DFT results

## Nb2TiSe6 [C2/m], sheet, 1 layer
HSE06+D3(BJ) results
theoretical band-gap energy: 0.00 eV

## EuBi2O4Br [P4/mmm, no. 123], yttrium substituting for europium (YEu), 1 in 4
r2SCAN results
DOS within ~0.4 eV of EF: 0.099 states/eV per atom
spin polarisation in the vicinity of the Fermi level: 96.23 %
M_tot per cell: 18 μ_B
maximum spin magnetic moment on a single atom: 6.063 μ_B

## RbNaLiAsCl6 [R3]
LDA results
theoretical band-gap energy: 3.57 eV

## Nb6Cu7 [R-3m, no. 166]
PBEsol results
DOS within ~0.4 eV of EF: 0.986 states/eV per atom
polycrystalline shear modulus in the Voigt-Reuss-Hill approximation: 76.83 GPa
Hill Young's modulus EH: 202.7 GPa
elastic constant C11: 286.1 GPa
elastic constant C12: 145.6 GPa
elastic constant C13: 124.5 GPa

## (11-20) Co3PdNi surface [R3m, no. 160], 6.4 Å film
PET-OMat-S (machine-learned potential) results
E_surf: 2.00 J m⁻²

## AgCuAl2S4 [I-42m, no. 121]
HSE06 results
theoretical maximum gap around the Fermi energy: 2.590 eV
theoretical occupied-unoccupied gap: 2.590 eV

## Co6CuAg [Pmm2]
EAM (force field) results
incompressibility: 155 GPa

## (11-20) ordered Mg0.5Cd0.25Hg0.25Te surface [P3m1, no. 156], 11.4 Å film
r2SCAN+D3(BJ)+SOC results
remark: doubtful: it includes the strain energy of another functional's geometry
E_surf: 0.36 J m⁻²

## Mo4AlS8 [I-4m2, no. 119]
r2SCAN results
mean atomic volume: 18.0 Å³ per atom
experiment: Mo4AlS8 (F-43m): volume = 17.65 Å³/atom (diffraction)

## MgHfAl2 [P4/mmm, no. 123]
PBEsol results
DOS within ~0.4 eV of EF: 0.341 states/eV per atom

## TaNbRu4Rh2 [Pmm2], Au substituting for Ru (site 4 of 4), 1 in 16
PBEsol results
DOS within ~0.4 eV of EF: 0.866 states/eV per atom

## NaCd2InS4 [Cm, no. 8]
PBEsol results
polycrystalline shear modulus in the Voigt-Reuss-Hill approximation: 12.47 GPa
Hill Young's modulus EH: 34.39 GPa
Poisson's ratio from the Hill-averaged bulk and shear moduli: 0.379
polycrystalline P-wave velocity: 3.998 km/s
polycrystalline transverse sound velocity: 1.767 km/s
Debye temperature derived from elastic moduli: 201.7 K

## AuCu4Sn3 [Pmm2, no. 25], neutral vacant tin site (VSn) (site 1 of 3), 32-atom cell
HSE06 results
DOS within ~0.4 eV of EF: 0.352 states/eV per atom

## MnP-type IrSi [Pnma], (110) surface, 7.0 Å film
r2SCAN+D3(BJ) results
remark: doubtful: it includes the strain energy of another functional's geometry
E_surf: 2.64 J m⁻²

## AgAlSiS4 [I-4], Sn substituting for Al, 1 in 5
r2SCAN results
M_tot per cell: 0.999 μ_B
maximum spin magnetic moment on a single atom: 0.182 μ_B

## Y2PdGa2 [C2/m, no. 12], zinc substituting for gallium (ZnGa) (4-fold site), 12.5% Zn
SOGGA11 results
DOS within ~0.4 eV of EF: 0.689 states/eV per atom